Calculated properties

In experiments on Ba2YInSe5 (Cmc21), a = 4.252, b = 18.74, c = 13.271 Å (153 K, diffraction, on the paper's own axes). LAK predicts that Ba₂YInSe₅ (Cmc2₁) has a lattice parameter a of 4.337 Å, a b lattice parameter of 19.301 Å and a cell length c of 13.646 Å. In experiments on Fe2(SeO3)3 (P63/m), a = 7.872, c = 7.326 Å (single crystal, single-crystal X-ray diffraction). PBE+D3 predicts that Fe₂(SeO₃)₃ (P6₃/m) (remark: D3 may have made this false) has a lattice parameter a of 7.904 Å and a cell length c of 7.422 Å. Experiment gives PtHg (P4/mmm) a = 2.971, c = 3.825 Å (diffraction). r²SCAN+D4 predicts that L10 PtHg has a lattice parameter a of 2.991 Å and a cell length c of 3.893 Å. HSEsol gives CuCd(SeO₃)₂ (P2₁/c) a lattice parameter a of 7.427 Å, a b lattice parameter of 10.432 Å, a cell length c of 7.209 Å and an angle between the a and c axes of 94.13 °. Experimentally, Rh2MnGe (Fm-3m) has a = 5.993 Å (L21, 298 K). SCAN gives Heusler Rh₂MnGe (Fm3̄m) a lattice parameter a of 6.011 Å. In experiments on LaNi5 (P6/mmm), a = 5.017, c = 3.986 Å (polycrystal). vdW-DF3-opt2 predicts that CaCu5-type LaNi₅ has a lattice parameter a of 4.960 Å and a cell length c of 3.950 Å. In the lab, K2Zn(CN)4 (Fd-3m) shows a = 12.529 Å. PBEsol predicts that K₂Zn(CN)₄ (Fd3̄m) has a lattice parameter a of 12.466 Å. Measurements on Cs2Hg3S4 (Ibam) find a = 6.278, b = 11.601, c = 14.431 Å (293 K, diffraction, on the paper's own axes). revPBE predicts that Cs2Hg3S4 (Ibam) has a lattice parameter a of 6.561 Å, a b lattice parameter of 12.432 Å and a cell length c of 14.986 Å. When Cu3N (Pm-3m) is measured, a = 3.81 Å (D0_9). r2SCAN predicts that cubic Cu₃N has a lattice parameter a of 3.788 Å. vdW-DF3-opt2 predicts that HfAu₃ (Pmmn) has a lattice parameter a of 4.813 Å, a b lattice parameter of 6.059 Å and a cell length c of 4.912 Å. optB86b-vdW gives LaAl (Cmcm) a lattice parameter a of 9.418 Å, a b lattice parameter of 7.723 Å and a cell length c of 5.714 Å. Measurements on MnPSe3 (R-3) find a = 6.387, c = 19.996 Å (rhombohedral layered van der Waals, hexagonal setting, diffraction). RPBE predicts that MnPSe₃ (R3̄) (remark: it relaxed far from the starting structure) has a lattice parameter a of 6.487 Å and a cell length c of 26.130 Å. Experiment gives TmPt2 (Fd-3m) a = 7.556 Å (diffraction). OFR2 predicts that TmPt₂ (Fd3̄m) has a lattice parameter a of 7.549 Å. In experiments on SrWO4 (I41/a), a = 5.41, c = 11.92 Å (H0_4 type). r²SCAN+rVV10 predicts that scheelite SrWO₄ has a lattice parameter a of 5.404 Å and a cell length c of 11.838 Å. When V3Si (Pm-3n) is measured, a = 4.72 Å (A15, with 1.3% Fe, Mn). revPBE predicts that A15 V₃Si has a lattice parameter a of 4.725 Å. Experimentally, AlSb (F-43m) has a = 6.136 Å (sphalerite, 298 K). vdW-DF3-opt2 predicts that zincblende AlSb has a lattice parameter a of 6.187 Å. In the lab, Na3PS4 (P-421c) shows a = 6.959, c = 7.083 Å (300 K, diffraction). vdW-DF-cx predicts that t-Na₃PS₄ has a lattice parameter a of 6.926 Å and a cell length c of 7.062 Å. Experiment gives CeC2 (I4/mmm) a = 3.878, c = 6.473 Å (tetragonal). optB88-vdW gives tetragonal CeC₂ a lattice parameter a of 3.778 Å and a cell length c of 6.334 Å. Experiment gives ZnCr2O4 (Fd-3m) a = 8.327 Å (spinel, X-ray diffraction). rVV10 predicts that ZnCr2O4 (Fd-3m) has a lattice parameter a of 8.415 Å. PBE gives inverse spinel CuFe₂O₄ (Imma) a lattice parameter a of 5.758 Å, a b lattice parameter of 5.782 Å and a cell length c of 8.977 Å. As measured, Cs2Ba3(P2O7)2 (P212121) has a = 9.017, b = 9.606, c = 18.689 Å (296 K, diffraction, on the paper's own axes). r²SCANh predicts that Cs₂Ba₃(P₂O₇)₂ (P2₁2₁2₁) has a lattice parameter a of 9.003 Å, a b lattice parameter of 9.630 Å and a cell length c of 18.772 Å. PBEsol predicts that Na₂B₈O₁₃ (P2₁/c) has a lattice parameter a of 8.484 Å, a b lattice parameter of 17.900 Å, a cell length c of 6.538 Å and an angle between the a and c axes of 95.72 °. When Mn2Sb (P4/nmm) is measured, a = 4.09, c = 6.57 Å (C38 type). PBE+U predicts that tetragonal Mn₂Sb has a lattice parameter a of 4.443 Å and a cell length c of 6.728 Å. In experiments on MnSO4 (Cmcm), a = 5.267, b = 8.046, c = 6.848 Å (diffraction, on the paper's own axes). LDA gives MnSO₄ (Cmcm) a lattice parameter a of 5.236 Å, a b lattice parameter of 7.952 Å and a cell length c of 6.551 Å.